{"compound": "PbBi2O4Br2", "space_group": "Ccce", "system": "start: r²SCAN", "method": "GW (G₀W₀@r²SCAN)", "calculated bandgap [eV]": 1.9}
{"compound": "MgTa2H4", "space_group": "C2/m, monoclinic", "method": "r2SCAN", "calculated bandgap [eV]": 0.0}
{"compound": "AlSbTe", "space_group": "Ima2, orthorhombic", "method": "r²SCANh", "calculated bandgap [eV]": 2.1}
{"compound": "Ba2MgPoO6", "space_group": "Fm-3m, cubic", "method": "DD-RSH-CAM with spin-orbit coupling", "calculated bandgap [eV]": 3.4}
{"compound": "P4Se5S", "space_group": "Cm, monoclinic", "method": "vdW-DF3-opt2", "calculated bandgap [eV]": 1.1}
{"compound": "RbLi2AsS4", "space_group": "I-42m, tetragonal", "method": "HSE06", "calculated bandgap [eV]": 3.0}
{"compound": "Re2CoB2", "space_group": "Immm, orthorhombic", "method": "r2SCAN", "calculated bandgap [eV]": 0.0}
{"compound": "Cs2BaSnI6", "space_group": "P4/mmm", "method": "HSEsol", "calculated bandgap [eV]": 1.5}
{"compound": "ScNbPd2Sn2", "space_group": "I-42d", "method": "r2SCAN", "calculated bandgap [eV]": 0.8}
{"compound": "Pr3Ni4Ge4", "space_group": "Immm, orthorhombic", "method": "PBE", "remark": "4f levels left out", "calculated bandgap [eV]": 0.0}
{"compound": "pyrochlore Lu2Ti2O7", "space_group": "Fd-3m", "method": "r²SCANh", "calculated bandgap [eV]": 4.0}
{"compound": "ZnCN2", "space_group": "I-42d, tetragonal", "experiment": "band gap = 4.32 eV (indirect gap)", "method": "TASK", "calculated bandgap [eV]": 5.1}
{"compound": "CsK2BP2", "space_group": "I4/mmm", "method": "r²SCAN+rVV10", "calculated bandgap [eV]": 2.1}
{"compound": "MgCl2·6H2O", "space_group": "C2/m", "method": "DD-r²SCANH", "calculated bandgap [eV]": 8.9}
{"compound": "CdTi2SnO6", "space_group": "R-3", "method": "r2SCAN", "calculated bandgap [eV]": 2.1}
{"compound": "La2Pd6Ge", "space_group": "Fm-3m, cubic", "method": "r2SCAN", "calculated bandgap [eV]": 0.0}
{"compound": "HgCdSe2", "space_group": "C2/c", "method": "HSE06", "calculated bandgap [eV]": 1.7}
{"compound": "TlF", "space_group": "I-43d, cubic", "method": "r²SCAN+rVV10", "calculated bandgap [eV]": 2.9}
{"compound": "K4V2O7", "space_group": "C2/m, monoclinic", "method": "r2SCAN", "calculated bandgap [eV]": 3.8}
{"compound": "Ca2LaH7", "space_group": "R3m", "method": "r²SCANh", "calculated bandgap [eV]": 1.4}
{"compound": "HgF2", "space_group": "I-4m2, tetragonal", "method": "HSE06", "calculated bandgap [eV]": 1.2}
{"compound": "KGa3O5", "space_group": "R32, rhombohedral", "method": "r2SCAN", "calculated bandgap [eV]": 3.7}
{"compound": "La2AsO2", "space_group": "C2/m, monoclinic", "method": "HSE06", "calculated bandgap [eV]": 0.4}
{"compound": "Ag2Ta4O11", "space_group": "C2, monoclinic", "experiment": "Ag2Ta4O11 (R-3c): band gap = 3.9 eV (powder)", "method": "HSE06", "calculated bandgap [eV]": 3.8}